Formula; Symmetry; experimental value; Functional; Remark; Result
Sr2CuO2Br2; I4/mmm; a = 3.991, c = 17.136 Å (single crystal, single-crystal X-ray diffraction); r²SCAN0; -; "unit-cell edge length a 3.967 Å; unit-cell parameter c 17.902 Å"
zirconium selenide ZrSe₃; No. 11; a = 5.415, b = 3.753 Å (monoclinic quasi-1D ZrSe3, 300 K, powder XRD, on the paper's own axes); BLYP; it relaxed far from the starting structure; "unit-cell edge length a 5.651 Å; b-axis length 3.862 Å; unit-cell parameter c 15.940 Å; interaxial angle β 92.87 deg"